[rev-vdW-DF2] ScGeSbTe3Se (space group Pm): mixing enthalpy with respect to R3m ScGeSbTe4 and R3m ScGeSbSe4 = 7.146 meV per atom
[DFT-PBEsol] TaNbO5 (space group Pm), neutral Ta interstitial, 28-atom cell (remark: doubtful: the moment doesn't fit the electron count, so bands are partly filled on this k-mesh): M_tot per cell = 0.853 Bohr magnetons, highest spin moment of any atom = 0.258 Bohr magnetons
[DFT-PBEsol] metallic silver (Ag), (0001) slab, about 10 Å thick: lattice parameter a = 2.865 Å, nearest-neighbor distance averaged over all atoms = 2.851 Å, out-of-plane distance between the outermost atoms = 6.989 Å
[DFT-PBE] FePtNi2(11-20) surface (space group P-6m2), 3.9 Å film: density of electronic states g(E) within roughly 0.2 eV on either side of the Fermi level = 1.099 states/eV per atom, DOS spin polarization near EF = -53.15 %, highest spin moment of any atom = 2.997 Bohr magnetons
[rev-vdW-DF2] ordered MoSe0.5Te1.5 (space group P3m1), Sb_Se, 1 in 4: ΔE_sub = 1.47 eV
[DFT-PBE] ZrPdSn (space group F-43m), In_Sn, 1 in 8: ΔE_sub = 0.98 eV
[PBE+D3(BJ)] ZrSnSe4 (space group P2/m), freestanding sheet, 3 layers: energy of cleavage = 0.43 J/m^2
[DFT-PBEsol] hexagonal FeTe (space group P63/mmc): volume per atom = 17.3 Å^3/atom; vs experiment: volume 17.67 Å³/atom (diffraction)
[DFT-r2SCAN] W2Ag(11-20) surface (space group P-3m1), 6.9 Å film: density of electronic states g(E) within roughly 0.2 eV on either side of the Fermi level = 0.843 states/eV per atom
[PET-OMat-S (machine-learned potential)] Zr4Co4BiSb3 (space group P-43m): S-wave velocity of the polycrystalline material = 3.030 km/s, Debye temperature derived from elastic moduli = 373.1 K
[DFT-PBE] half-Heusler LuAuSn(110) surface, 7.0 Å film: WF = 3.80 eV
[DFT-r2SCAN] ordered Cd0.5Zn0.5S (space group P-4m2), Ga_Cd, 1 in 8: ΔE_sub = 1.31 eV
[DFT-r2SCAN] ThCoSi3 (space group I4mm), neutral Vac_Co, 25-atom cell: average nearest-neighbor outward relaxation at the defect site = -0.015 Å, maximum host-atom displacement = 0.042 Å
[r2SCAN+rVV10] Cu2ZnGeTe4 (space group I-4), Li_Zn, 1 in 5 (remark: doubtful): ΔE_sub = -0.68 eV
[DFT-PBE] Ag2In3 (space group P-3m1): volume per atom = 24.0 Å^3/atom
[DFT (LDA)] 1T'-molybdenum(IV) telluride, freestanding sheet, 1 layer: density of electronic states g(E) within roughly 0.2 eV on either side of the Fermi level = 0.261 states/eV per atom